First-principles data

DFT (r2SCAN) gives hexagonal ScTiPt (P$\bar{6}$2m) a volume of 19 A^3/atom.
LAK predicts that orthorhombic Al$_{4}$ZrGeO$_{10}$ (Amm2) (remark: doubtful) has a directionally averaged hole effective mass (harmonic mean) of 1.405 m0.
DFT-PBEsol gives AgGaSO (P1) (P1 order with 60% unlike pairs) (remark: doubtful: a label or description may not fit the structure that was computed) an absorption edge at α = 10 μm⁻¹ of 2.477 eV, a reflectance R at λ = 589 nm of 23.42 %, a real refractive index (589 nm) of 2.855, an imaginary refractive index (589 nm) of 0.225, a real refractive index (193 nm) of 2.212 and an imaginary refractive index (193 nm) of 1.520.
DFT (r2SCAN) gives cubic K$_{3}$SbO$_{4}$ (P$\bar{4}$3n) (in the unit cell of Ag$_{3}$SbO$_{4}$) a mean distance to the closest neighbouring atom of 2.050 angstrom and an average distance from the K site to its 4 nearest neighbors of 2.379 angstrom.
PET-OMat-S+D3(BJ) (machine-learned potential) gives triclinic ordered MgSi$_{0.5}$Ge$_{0.5}$PAs (P1) (P1 configuration, 58% heteroatomic pairs) a volume of 22 A^3/atom.
WC gives orthorhombic CuO$_{2}$F (C222$_{1}$) (remark: doubtful: it includes the strain energy of another functional's geometry) a ΔE$_{f}$ of -0.8 eV per atom.
hybrid DFT (HSE06) gives tetragonal Ru$_{2}$PtNiAl$_{4}$ (P4mm) a bulk modulus B$_{0}$ of 202 GPa.
mBEEF gives ilmenite LiNbO$_{3}$ (uniaxial strain ∥ [1$\bar{1}$00]: +1.5%) (remark: doubtful) a directionally averaged hole effective mass (harmonic mean) of 1.873 m0.
DFT (r2SCAN) predicts that tetragonal NbFeGa$_{5}$ (P4/mmm) has a reflectance R at λ = 589 nm of 50.69 %, a real refractive index (589 nm) of 3.227, an imaginary refractive index (589 nm) of 2.883, a real refractive index (193 nm) of 1.483 and an imaginary refractive index (193 nm) of 3.283.
r2SCAN+D3(BJ) gives I (I4/mmm) (at 2 GPa) an a-axis lattice constant of 3.171 angstrom, a length of lattice vector c of 6.969 angstrom, a density of 6.016 g cm⁻³, a mean distance to the closest neighbouring atom of 3.171 angstrom, a shortest I–X distance (X in the first shell) of 3.171 angstrom and a maximum distance from I to its first-shell neighbors of 3.171 angstrom. In the lab, I2 (rhombic, Cmce) at ambient pressure shows a density of 4.93 g/cm³.
rev-vdW-DF2 gives 1T-TiS2 (P-3m1) a volume of 19 A^3/atom. In the lab, it shows a volume of 19.14 Å³/atom (diffraction).
hybrid DFT (HSE06) predicts that Sr3CdSb2O9 (P-3m1) has a ΔE$_{f}$ of -2.1 eV per atom.
rev-vdW-DF2 predicts that monoclinic ordered Bi$_{4}$Te$_{0.5}$Se$_{1.5}$P (Pm) has a volume of 29 A^3/atom.
HISS predicts that Nb3In (P4/mmm) has a theoretical bandgap energy of 0.0 eV. Measurements on Nb3In (Pm-3n) find a band gap of 0 eV (a metal, no gap).
PBEsol+DMFT gives CuGeS3 (P21/m) a largest long-lived d-shell local moment in the paramagnetic state of 0.051 μB, a largest unscreened (instantaneous) d-shell local moment of 0.504 μB and a ratio of the quasiparticle effective mass to the band mass of 1.035.
AM05 gives Mg2WMoN4 (P-6m2) a conduction-band effective mass of 0.61 m0.
DFT (r2SCAN) predicts that rhombohedral Hf$_{2}$Si$_{5}$C$_{7}$ (R3m) has a conduction-band effective mass of 0.49 m0.
DFT (r2SCAN) gives titanite-type CaGe2O5 (C2/c) (-1.2% biaxial strain in the (100) plane) a directionally averaged hole effective mass (harmonic mean) of 2.555 m0, a strain-induced change in total energy of 4.014 meV atom⁻¹ and a half-trace of the in-plane stress tensor (compression negative) of -4.295 GPa.
DFT-PBEsol gives orthorhombic Zn$_{2}$Ni$_{12}$CuAg (Cmmm) a theoretical bandgap energy of 0.0 eV.
PET-OMat-S (machine-learned potential) gives cubic UCo$_{4}$In (F$\bar{4}$3m) a Hill-averaged shear modulus G$_{H}$ of 48.22 GPa, a VRH-averaged elastic modulus E of 131.3 GPa, an elastic stiffness coefficient c$_{11}$ of 202.3 GPa, an elastic stiffness coefficient c$_{12}$ of 135.7 GPa, an elastic stiffness coefficient c$_{44}$ of 61.79 GPa and a Poisson's ratio (Voigt–Reuss–Hill average) of 0.361.
r2SCAN+SOC predicts that orthorhombic Li$_{2}$HgBr$_{4}$ (Aem2) has a volume of 29 A^3/atom.
DFT (r2SCAN) predicts that rhombohedral Zr$_{2}$Ti$_{2}$Mo$_{3}$N$_{7}$ (R3m) has a volume of 10 A^3/atom.
DFT-PBEsol predicts that tetragonal PtRhCo$_{8}$ (P4/m) ((001) in-plane biaxial strain of +3%) has a theoretical bandgap energy of 0.0 eV.
DFT-PBEsol predicts that monoclinic InSc$_{3}$O$_{6}$ (Cm) has a volume of 12 A^3/atom.